Nb2O5 (space group Cmmm) | DFT-PBEsol | formation energy: -2.69 eV per atom; vs lab value: Nb2O5 (phase not stated): formation enthalpy -1940 kJ/mol, or -2.87 eV/atom (298 K)
RuPtPd$_{2}$Si$_{4}$ (space group Pm) | BLYP | mean atomic volume: 15.9 Å3/atom
marcasite iron disulphide (space group Pnnm), -2% equibiaxial strain in (001) | DFT-PBE | lowest zone-center optical phonon frequency (negative if imaginary): 206.9 cm⁻¹
ScGaP (space group P-62m) | DFT-PBE (remark: doubtful: it includes the strain energy of another functional's geometry) | formation energy: -0.64 eV per atom
Pb$_{2}$Cd$_{2}$SnSe$_{5}$ (space group R3m) | DFT-PBEsol (remark: doubtful: the gap is so narrow that the bands may be inverted) | hole effective mass (harmonic mean over directions): 0.196 m0
NbMo$_{3}$S$_{3}$Se$_{2}$Te$_{3}$ (space group Pm), uniaxial strain ∥ [100]: +1.5% | DFT (LDA) (remark: doubtful) | electronic density of states near the Fermi level (within about 0.4 eV): 0.284 states/eV per atom
Nb$_{2}$CrN$_{3}$ (space group Immm), under 3 GPa pressure | DFT-PBEsol | mean atomic volume: 9.8 Å3/atom
NbWReS$_{6}$, atomically thin sheet | GLLB-SC (remark: doubtful) | hole effective mass (harmonic mean over directions): 4.944 m0
Ti3TaNb2C6 (space group P-6), on the lattice of V3TaNb2C6 | optB88-vdW | electronic density of states near the Fermi level (within about 0.4 eV): 0.664 states/eV per atom
SrAu$_{2}$ZrSe$_{4}$ (space group Imm2) | PET-OMAD-S (machine-learned potential) | mean atomic volume: 26.2 Å3/atom
Cu2O (space group Pn-3m) | DFT-r2SCAN | G$_{VRH}$: 7.34 GPa | Young's modulus E in the Hill approximation: 21.60 GPa | elastic constant C$_{11}$: 139.1 GPa | elastic constant C$_{12}$: 121.4 GPa | elastic constant C$_{44}$: 6.48 GPa; vs lab value: shear modulus 10.35 GPa (cuprite), Young's modulus 30.12 GPa (cuprite), C11 121 GPa (cuprite, simple cubic, quoted earlier experiment), C12 105 GPa (cuprite, simple cubic, quoted earlier experiment), C44 12.1 GPa (pulse-echo)
LiO2 (space group Fd-3m) | MACE-MPA-0 (machine-learned potential) | formation energy: -0.33 eV per atom
SrAg$_{4}$PbO$_{4}$ (space group C2), -3% equibiaxial strain in (010) | DFT-PBE | mean atomic volume: 18.9 Å3/atom
Mn6FeNi7 (space group P4/mmm) | SevenNet-0 (machine-learned potential) (remark: doubtful: it relaxed to a cell whose proportions differ from the given one's by over 8%) | G$_{VRH}$: 30.61 GPa | Young's modulus E in the Hill approximation: 85.49 GPa | elastic constant C$_{11}$: 154.6 GPa | elastic constant C$_{12}$: 123.0 GPa | elastic constant C$_{13}$: 133.3 GPa | elastic constant C$_{33}$: 147.9 GPa
HfZrC2 (space group P4/mmm), -2.4% uniaxial strain along [001] | DFT-PBEsol | mean atomic volume: 12.3 Å3/atom
InTe (indium monotelluride) (space group P6$_{3}$/mmc), [11-20] axis strained by +1.6%, remaining dimensions unchanged | PBE+D3(BJ) | lowest zone-center optical phonon frequency (negative if imaginary): 15.93 cm⁻¹
Li$_{2}$MnCoAs$_{2}$ (space group P-4m2), +2.4% biaxial strain in (001), no Poisson relaxation | revTPSS (remark: doubtful) | electronic density of states near the Fermi level (within about 0.2 eV): 0.469 states/eV per atom | spin polarization around the Fermi energy: 27.03 % | largest atomic spin magnetic moment: 2.992 μB
Ag$_{3}$Bi (space group Pmm2) | DFT-PBEsol | formation energy: 0.10 eV per atom
GaSb4As5 (space group Cm) | HSE06@PBE | calculated direct gap E$_{g}$,dir: 1.278 eV
PbHf3Se8 (space group Cmmm), -0.75% uniaxial strain along [010] | DFT-PBEsol | lattice parameter along the a axis: 8.976 Å | cell length b: 9.021 Å | unit-cell edge length c: 7.894 Å | D$_{calc}$: 7.140 g/cm3 | nearest-neighbor distance averaged over all atoms: 2.616 Å | minimum first-shell distance around Hf: 2.571 Å
PtAl (space group P4/mmm), same cell size and shape as PtFe | PW91 | electronic density of states near the Fermi level (within about 0.4 eV): 0.279 states/eV per atom
MoSeTe (space group P-3m1) | LDA (VWN) | calculated band gap E$_{g}$: 0.42 eV
PbSi$_{2}$CGe$_{2}$ (space group P3m1), same cell size and shape as SnSi$_{2}$CGe$_{2}$ | DFT-PBE (remark: doubtful) | electronic density of states near the Fermi level (within about 0.2 eV): 0.279 states/eV per atom
MgAg (space group R-3m) | DFT (LDA) (remark: doubtful: it includes the strain energy of another functional's geometry) | energy relative to the P3m1 phase: -58.42 meV/atom